Benchmark for Co2MnAl (Fm-3m)

Net moment. Measurements give 1 μB (saturation moment per atom), 1.018 μB (saturation moment per atom), 0.99 μB (saturation moment per atom, polycrystal, 5 K, SQUID magnetometry) and 1.01 μB (saturation moment per atom, L2_1 Heusler). Calculations give 1.003 μB/atom with LDA, 1.035 μB/atom with r2SCAN, 1.005 μB/atom with PBEsol+SOC, 1.031 μB/atom with mBEEF, 1.871 μB/atom with HISS, 1.821 μB/atom with HSE06, 1.034 μB/atom with MGGAC, 1.005 μB/atom with PBE, 1.04 μB/atom with r2SCAN+SOC, 1.27 μB/atom with TASK, 1.001 μB/atom with optB88-vdW, 1.005 μB/atom with vdW-DF2, 1.003 μB/atom with PBEsol and 1.004 μB/atom with AM05.

Lattice constant a. In the lab it is 5.756 Å (bulk) and 5.749 Å. Calculations give 5.624 Å with PBEsol and 5.661 Å with r2SCAN.